monoclinic sodium iron tantalum oxide (NaFe₅Ta₄O₁₈) in Cm, no. 8 / PBE+U / lattice parameter a 5.043 angstrom / lattice constant b 23.03 angstrom / lattice constant c 5.413 angstrom / interaxial angle β in the conventional cell 90.40 deg
monoclinic GeSi₂N₄ in Pm, no. 6 / DFT-PBEsol / lattice parameter a 7.739 angstrom / lattice constant b 2.967 angstrom / lattice constant c 7.768 angstrom / ρ 3.961 g/cm3 / average distance from each atom to its closest neighbor 1.749 angstrom / interaxial angle β in the conventional cell 119.7 deg
trigonal Mg₂Cd₄Se₃Te₃ in P3m1, no. 156 / DFT-PBEsol / lattice parameter a 4.429 angstrom / lattice constant c 21.66 angstrom / ρ 5.046 g/cm3 / average distance from each atom to its closest neighbor 2.674 angstrom
rhombohedral zinc indium aluminum oxide (Zn₃InAlO₆) in R3m, no. 160, under biaxial strain of -3% in the (0001) plane / DFT-PBEsol / lattice parameter a 3.156 angstrom / lattice constant c 42.43 angstrom / ρ 5.908 g/cm3 / average distance from each atom to its closest neighbor 1.941 angstrom / smallest first-neighbour distance of zinc 1.954 angstrom / longest Zn–neighbour distance in the first coordination sphere 1.965 angstrom
monoclinic iridium cobalt nickel silicide (IrCoNi₂Si₄) in Pm, no. 6, under biaxial strain of +1.2% in the (001) plane / DFT-PBEsol / lattice parameter a 5.310 angstrom / lattice constant b 3.283 angstrom / lattice constant c 5.744 angstrom / ρ 7.975 g/cm3 / average distance from each atom to its closest neighbor 2.299 angstrom / smallest first-neighbour distance of silicon 2.251 angstrom
monoclinic gold indium chloride (AuInCl₄) in C2/m, no. 12, P = 2 GPa / PBE+D3(BJ) / lattice parameter a 11.19 angstrom / lattice constant b 3.759 angstrom / lattice constant c 6.812 angstrom / ρ 5.366 g/cm3 / average distance from each atom to its closest neighbor 2.550 angstrom / volume strain εV -8.929 %
monoclinic TaMo₃S₅Se₃ in Pm, no. 6 / PBE+D3(BJ) / lattice parameter a 5.606 angstrom / lattice constant b 3.237 angstrom / lattice constant c 12.24 angstrom / ρ 6.474 g/cm3 / average distance from each atom to its closest neighbor 2.441 angstrom / interaxial angle β in the conventional cell 90.52 deg
orthorhombic bismuth aluminum oxide (Bi₂Al₄O₉) in Pbam, no. 55 / DFT-PBEsol / lattice parameter a 7.692 angstrom / lattice constant b 8.151 angstrom / lattice constant c 5.709 angstrom / ρ 6.215 g/cm3 / average distance from each atom to its closest neighbor 1.858 angstrom / smallest first-neighbour distance of oxygen 1.746 angstrom; vs experiment: a = 7.72, b = 8.108, c = 5.703 Å (rotating-crystal X-ray diffraction, on the paper's own axes), density = 6220 kg/m³
rhombohedral zirconium ruthenium nitride (ZrRuN₂) in R3̄m, no. 166, under biaxial strain of -2% in the (0001) plane / DFT-PBE / lattice parameter a 3.251 angstrom / lattice constant c 13.68 angstrom / ρ 8.761 g/cm3 / average distance from each atom to its closest neighbor 2.176 angstrom / smallest first-neighbour distance of nitrogen 2.154 angstrom / longest N–neighbour distance in the first coordination sphere 2.241 angstrom
triclinic manganese nickel oxide (Mn₅NiO₈) in P1, no. 1 / PBE+U / lattice parameter a 6.030 angstrom / lattice constant b 6.039 angstrom / lattice constant c 6.046 angstrom
orthorhombic barium lead titanium oxide (BaPbTi₂O₆) in Pmm2, no. 25, under biaxial strain of +0.8% in the (010) plane / DFT-PBEsol / lattice parameter a 3.965 angstrom / lattice constant b 7.815 angstrom / lattice constant c 4.123 angstrom / ρ 6.970 g/cm3 / average distance from each atom to its closest neighbor 2.041 angstrom / smallest first-neighbour distance of lead 2.509 angstrom
rhombohedral scandium indium nitride (ScInN₂) in R3̄m, no. 166, P = 6 GPa / DFT-PBE / lattice parameter a 3.250 angstrom / lattice constant c 15.57 angstrom / ρ 6.568 g/cm3 / average distance from each atom to its closest neighbor 2.262 angstrom / smallest first-neighbour distance of scandium 2.242 angstrom / longest Sc–neighbour distance in the first coordination sphere 2.242 angstrom
orthorhombic hafnium zirconium oxide (HfZrO₄) in Pban, no. 50 / DFT-PBEsol / lattice parameter a 5.050 angstrom / lattice constant b 5.153 angstrom / lattice constant c 5.047 angstrom / ρ 8.438 g/cm3 / average distance from each atom to its closest neighbor 2.055 angstrom
trigonal Zn₂GeSe₃ in P3m1, no. 156 / rev-vdW-DF2 / lattice parameter a 4.027 angstrom / lattice constant c 10.98 angstrom / ρ 4.740 g/cm3 / average distance from each atom to its closest neighbor 2.503 angstrom
tetragonal cobalt silver palladium silicide (Co₂AgPd₂Si₅) in P4mm, no. 99 / DFT-PBEsol / lattice parameter a 2.803 angstrom / lattice constant c 16.55 angstrom / ρ 7.394 g/cm3 / average distance from each atom to its closest neighbor 2.496 angstrom
rhombohedral lithium iridium iron oxide (Li₂IrFeO₄) in R3̄m, no. 166 / DFT-PBE (remark: doubtful: the run may have ended in a false, metastable or unconverged electronic or spin state) / lattice parameter a 3.015 angstrom / lattice constant c 28.64 angstrom / ρ 7.200 g/cm3 / average distance from each atom to its closest neighbor 2.074 angstrom / smallest first-neighbour distance of iron 2.024 angstrom / longest Fe–neighbour distance in the first coordination sphere 2.024 angstrom